First-principles data

With r²SCAN, we obtain for CaIrSi3 (space group I4mm) an unscreened plasma frequency ω$_p$ from the r²SCAN functional of 4.46 eV, a 300 K resistivity of 8-nm-wide square nanowires calculated with the r²SCAN functional of 41.8 μΩ-cm, an electron-phonon resistivity at 77 K in the Ziman approximation of 4.27 μΩ-cm, a phonon-limited (1/ρ)(dρ/dT) at room temperature from r2SCAN of 0.38 % per K, a Drude relaxation time at room temperature (r2SCAN) of 7.4 fs and a resistivity anisotropy ρ$_{max}$/ρ$_{min}$ (r2SCAN) of 1.3.

Calculations on Pt4Al5Si3 (space group P-42m) (wavelength: 585, thickness: 10) with GGA-PBEsol yield a minimum plasma energy over polarizations of 5.48 eV and a second-largest principal plasma energy ħω_p as a fraction of the largest of 1.

With r²SCAN, we obtain for LaAgH3 (space group Pm-3m) a site magnetic moment (max.) of 0.24 μB, a saturation magnetic polarisation J$_s$ of 0.13 T, a magnitude of the spin polarization at the Fermi level of 23 % and an energy of the lowest non-ferromagnetic order relative to the ferromagnetic state of 29 meV per magnetic atom.

With r²SCAN, we obtain for NaBiO$_2$ (space group C2/c, No. 15) a ρ of 7.06 g/cm^3, an E$_{hull}$ (compound itself excluded from the hull) of -19 meV atom⁻¹ and an E$_{coh}$ of 3.74 eV/atom.

Calculations on KIrS$_2$ (space group R$\bar{3}$m, No. 166) with HSE yield a calculated E$_g$^dir of 2.50 eV and a calculated band gap with SOC of 2.35 eV.

With r²SCAN, we obtain for ThB$_2$C$_2$ (space group I4/mcm, No. 140) a cell volume per atom of 11 Å^3/atom.

With r²SCAN, we obtain for CuZr$_3$Te$_6$ (space group P31m, No. 157) a ρ of 6.36 g/cm^3, an E$_{hull}$ (compound itself excluded from the hull) of 47 meV atom⁻¹, an E$_{coh}$ of 4.37 eV/atom and a density of states at the Fermi energy of 0.32 per eV per atom.

With r²SCAN, static, by perturbation theory, we obtain for Zn$_2$Al$_3$Sb$_3$Te$_2$ (space group C2, No. 5) a static powder d$_{eff}$ of 58.96 pm/V and a maximum static SHG coefficient for parallel polarizations of 81.80 pm/V.

Calculations on Na$_5$AgTe$_3$ (space group P3m1, No. 156) with GGA-PBEsol yield a cell volume per atom of 30 Å^3/atom.

With r²SCAN, we obtain for CsRbAu (space group Cmcm) a spin polarization of the current (negative for minority spin) of 0.0 %.

Calculations on Na3BF6 (space group Fm-3m) with HSE yield a calculated E$_g$^dir of 8.81 eV.

Calculations on MgGa (space group Cmcm, No. 63) with r²SCAN yield a calculated energy gap of 0.0 eV.

Calculations on VCO$_4$ (space group C2/m, No. 12) with r²SCAN+D4 yield a calculated E$_g$^dir of 1.66 eV.

With r²SCAN+rVV10, we obtain for CsLuCdTe$_2$Se (space group Cmcm, No. 63) a magnetic moment of 0.0 Bohr magnetons per atom.

With r²SCAN+rVV10, we obtain for LiNbWO$_6$ (space group R3, No. 146) a cell volume per atom of 12 Å^3/atom. In experiments on LiNbWO6 (P-421m), the volume is 11.29 Å³/atom (diffraction).

With r²SCAN, we obtain for ternary skutterudite Rh$_2$Ge$_3$S$_3$ a ρ of 6.00 g/cm^3, an E$_{hull}$ (compound itself excluded from the hull) of -84 meV atom⁻¹ and an E$_{coh}$ of 4.54 eV/atom. In experiments on RhGe1.5S1.5 (alloy, skutterudite-type), the density is 6.09 g/cm³ (298 K, X-ray diffraction).

With a calculation of effective masses (r²SCAN on HSE06's structure, without spin-orbit coupling), we obtain for Ba2CdWO6 (space group I4/m, no. 87) an effective hole mass m$_h$* along the direction of smallest mass of 0.99 mₑ, a hole effective mass in the heaviest direction of 1.02 mₑ, an energy separation to the next band at the valence band maximum of 0.34 eV, a smallest vertical gap to the next band up among states near the conduction band edge of 0.42 eV, a minimum splitting between the top two valence bands near the VBM of 0.00 eV and an energy separation between the CBM and the opposite-spin conduction band edge of 0.00 eV.

Calculations on Ra$_3$Au (space group P$\bar{3}$m1, No. 164) with linear response in PBEsol yield a λ$_e$-ph of 0.37.

Calculations on CsAu$_4$P$_4$ (space group I$\bar{4}$m2, No. 119) with GGA-PBEsol yield a ρ of 8.22 g/cm^3 and a density of states at the Fermi energy of 0.18 per eV per atom.

Calculations on ordered BaHf$_{0.5}$Ti$_{0.5}$O$_3$ (space group P4mm, No. 99) with r²SCAN, of the electrons alone, at long wavelengths yield a refr. index of 2.183 and a refractive index anisotropy (Δn) of 0.071.

With r²SCAN, we obtain for AgAu4 (space group I4/m) a cell volume per atom of 17 Å^3/atom.

Calculations on MgBAsO$_4$ (space group Pnma, No. 62) with HSE yield an ε$_{inf}$ of 2.91, a frequency of the lowest-lying optic mode at the zone centre of 60 1/cm and a top of the phonon spectrum at Γ with the LO–TO correction applied of 1456 1/cm.

With r²SCAN, we obtain for calcium fluorosilicate (CaSiF6) (space group R-3) a static dielectric constant of 4.

With r²SCAN+rVV10, we obtain for SrCuSbF (space group P4/nmm, No. 129) an E$_{hull}$ (compound itself excluded from the hull) of 44 meV atom⁻¹ and a density of states at the Fermi energy of 0.22 per eV per atom.

With r²SCAN, we obtain for K2NaSbSe4 (space group I-42m) an ε$_{elec}$ from r2SCAN of 4.76.

Calculations on NiSiP$_2$ (space group P$\bar{4}$m2, No. 115) with r²SCAN yield a cell volume per atom of 17 Å^3/atom.

Calculations on SrRe2O8 (space group P-3) with r²SCAN yield a cell volume per atom of 19 Å^3/atom.

With r²SCAN, we obtain for SrPt (space group Cmcm, No. 63) an E$_f$ of -0.9 eV/atom.

With GGA-PBEsol, we obtain for rock-salt TiC (space group Fm-3m) a phonon-limited electrical resistivity at room temperature in the lowest-resistivity direction of 12.49 μΩ-cm, an electrical resistivity anisotropy ratio (max/min) of 1.00, an electron-phonon resistivity at 77 K in the Ziman approximation of 0.42 μΩ-cm, a temperature coefficient of resistivity (TCR) due to electron-phonon scattering at room temperature of 0.57 % per K, a Drude scattering time τ at room temperature of 30.3 fs and an unscreened plasma energy ħω_p calculated with the PBEsol functional of 3.59 eV.

Calculations on chalcopyrite magnesium silicon arsenide (space group I$\bar{4}$2d, No. 122) with HSE yield a calculated energy gap of 1.8 eV. In experiments on it, the optical gap is 1.83 eV (at an unstated temperature).

With r²SCAN+rVV10, we obtain for CsAuO (space group Cmcm) a calculated E$_g$^dir of 1.67 eV.

Calculations on KI$_2$O$_5$F (space group Pc, No. 7) with r²SCAN, of the electrons alone, at long wavelengths yield a refractive index anisotropy (Δn) of 0.170 and a refr. index of 1.797.